MACE-MPA-0 (machine-learned potential) run on YAl in Cmcm finished: bulk modulus B0 = 47 GPa
rVV10 run on TiVSn2S8 in P-3m1, -1.2% isotropic strain within the (0001) plane finished: theoretical band gap = 0.00 eV
optPBE-vdW run on ordered Al0.6Ga0.4N in I-4m2 finished: me* = 0.26 m0
PET-OMat-S (machine-learned potential) run on Pd9CuSn2 in P4/mmm (remark: without LO-TO splitting) finished: maximum zone-center phonon frequency (no LO-TO splitting) = 201 cm^-1
HSE06+D3 run on Bi2O3 in R3m (remark: doubtful: two programs disagree under rVV10) finished: theoretical band gap = 3.32 eV; vs experiment: Bi2O3 (β): band gap 2.75 eV (powder, particles about 150 nm)
HSEsol run on ScIrCo2 in P4/mmm, fixed ScIrRh2 cell finished: net spin moment = 0.92 μB/atom
r2SCAN run on Ni2CuSn in Amm2 finished: mean atomic volume = 13.0 Å^3/atom; vs experiment: Ni2CuSn (Fm-3m): volume 13.05 Å³/atom (diffraction)
r2SCAN run on La2YMn4Sn4 in Immm (remark: not the ground state) finished: net spin moment = 1.51 μB/atom
r2SCAN run on Ni4P2O9 in Pnma (remark: without LO-TO splitting) finished: maximum zone-center phonon frequency (no LO-TO splitting) = 1233 cm^-1
PBEsol run on CrHfTaC3 in Imm2 finished: average DOS within approximately ±0.2 eV of the Fermi level = 0.471 states/eV per atom, spin polarization ratio near the Fermi energy = 39.41 %, largest on-site spin moment = 1.914 μ_B
rev-vdW-DF2 run on HfZrVS6 in P3m1 finished: mean atomic volume = 20.5 Å^3/atom
DD-r2SCANH run on MgAu2SiS4 in I-42m finished: theoretical lowest direct bandgap = 1.648 eV
rSCAN run on LaCuAl in P-6m2 finished: average DOS within approximately ±0.2 eV of the Fermi level = 0.905 states/eV per atom, Fermi-surface average of vF = 3.121 10⁵ m/s
rVV10 run on C4H5NO4S in P-1, +3% isotropic strain within the (001) plane finished: mean atomic volume = 10.2 Å^3/atom; vs experiment: unstrained C4H5NO4S (P-1): volume 10.29 Å³/atom (150 K, diffraction)
HSE12 run on Cu2In3Sb2 in C2/m finished: mean atomic volume = 22.3 Å^3/atom
MACE-MPA-0 (machine-learned potential) run on Sc3BiO in Pm-3m finished: frequency of the lowest Γ-point optical mode (negative values denote imaginary frequencies) = 93.33 cm^-1
PBEsol+SOC run on GdSn in Pm-3m finished: average DOS within approximately ±0.2 eV of the Fermi level = 1.579 states/eV per atom, largest on-site spin moment = 6.779 μ_B, largest magnitude of the atomic orbital moment μL = 0.094 μ_B
LDA run on Zn6TeS5 in P31m finished: bulk modulus B0 = 77 GPa
PBEsol run on SrIr3Ga2 in P6/mmm, +2.25% shear deformation between [1-100] and [11-20] finished: energy relative to the unstrained structure = 2.298 meV/atom, σ_shear = 1.851 GPa
PBEsol run on TiCoP in F-43m (remark: without LO-TO splitting) finished: maximum zone-center phonon frequency (no LO-TO splitting) = 341 cm^-1
LDA+SOC run on alpha-beryllium chloride finished: mh* (harmonic average over directions) = 2.829 m0
OFR2 run on Y4PtGa3 in Imm2 finished: average DOS within approximately ±0.2 eV of the Fermi level = 0.668 states/eV per atom
r2SCAN+D3(BJ) run on TaPt3Se8 in C2/m finished: mean atomic volume = 22.2 Å^3/atom
PET-MAD-S 1.6 (machine-learned potential) run on WCrNi in Imma, -2% isotropic strain within the (010) plane finished: mean atomic volume = 12.2 Å^3/atom